First-principles data

PET-OMAD-S (machine-learned potential) predicts that Hf2N4NbTi (space group Pmn21) (remark: without LO-TO splitting) has a highest optical phonon frequency at Γ of 663 1/cm.
In experiments on AlN (F-43m), the highest zone-centre phonon is 646 cm⁻¹ (film, infrared spectroscopic ellipsometry). DFT (PBEsol) gives w-AlN (biaxial ε_∥ = +1.5%, (0001) plane) (remark: without LO-TO splitting) a highest optical phonon frequency at Γ of 704 1/cm.
PET-OMAD-S+D3(BJ) (machine-learned potential) predicts that Al4TeSe2S (space group P3m1) (+1.5% shear strain between [1-100] and [0001]) (remark: without LO-TO splitting) has a highest optical phonon frequency at Γ of 457 1/cm.
When Se2W (P63/mmc) at ambient pressure is measured, the highest zone-centre phonon is 310 cm⁻¹ (resonant Raman scattering). PET-OMAD-S+D3(BJ) (machine-learned potential) gives 2H-Se2W (space group P63/mmc) (at 1.5 gigapascals) (remark: without LO-TO splitting) a highest optical phonon frequency at Γ of 316 1/cm.
DFT (r2SCAN) gives HfRh3 (space group Pm-3m) (-2.4% biaxial strain in the (001) plane) (remark: without LO-TO splitting) a highest optical phonon frequency at Γ of 224 1/cm.
MACE-MPA-0 (machine-learned potential) gives RbV2O5 (space group Pmmn) (remark: without LO-TO splitting) a highest optical phonon frequency at Γ of 973 1/cm.
MEAM (force field) gives B2 PtAl (space group Pm-3m) (-1.5% biaxial strain in the (001) plane) (remark: without LO-TO splitting) a highest optical phonon frequency at Γ of 356 1/cm.
PET-OMat-S+D3(BJ) (machine-learned potential) gives ordered Mg0.5Zn1.5PbSe3 (space group P31m) (remark: without LO-TO splitting) a highest optical phonon frequency at Γ of 287 1/cm.